Formula & Symmetry & System & Functional & Volume per atom [A^3/atom] & observed \\
\hline
Co5 Rh2 Ru2 Ta3 & Pmm2 & (001)-plane biaxial strain: +3% & DFT (PBE) & 14 & - \\
In4Se3S & R3m & at 1 GPa & CHGNet 0.3.0+D3(BJ) (machine-learned potential) & 27 & - \\
As2 Sc2 Se2 Zr1 & Pmmm & (001)-plane biaxial strain: -1% & PET-OMAD-S (machine-learned potential) & 21 & - \\
rocksalt niobium carbide & Fm$\bar{3}$m & P = 1.5 GPa & DFT (PBEsol) & 11 & NbC (Fm-3m) at ambient pressure: volume 11.16 Å³/atom (diffraction) \\
C1 Ge1 Rb4 S2 Si2 & Cm & +0.8% axial strain in the [100] direction & DFT (PBE) & 29 & - \\
hcp iridium & - & - & PET-MAD-S 1.6 (machine-learned potential) & 14 & Ir (Fm-3m): volume 14.15 Å³/atom (diffraction) \\
ordered Mg$_{0.5}$Zn$_{0.5}$O & R$\bar{3}$m & ordered R$\bar{3}$m structure with 12% unlike-atom pairs & MACE-MPA-0+D3(BJ) (machine-learned potential) & 10 & - \\
vanadium dioxide & P2$_1$/c & - & DFT (PBE) & 9 & volume 9.79 Å³/atom (diffraction) \\
niobium oxytrichloride & P4$_2$/mnm & P = 4.5 GPa & DFT (LDA) & 18 & NbOCl3 (P42/mnm) at ambient pressure: volume 23.40 Å³/atom (diffraction) \\
niobium phosphide & P6$_3$/mmc & NiAs-type input structure & PW91 & 16 & - \\
ordered Sc$_{0.75}$In$_{0.25}$N & Pm$\bar{3}$m & (001)-plane biaxial strain: -0.8% & DFT (PBE) & 12 & - \\
Al1 Ga2 In1 Se6 & R3 & -1% axial strain in the [0001] direction & DFT (PBEsol) & 22 & - \\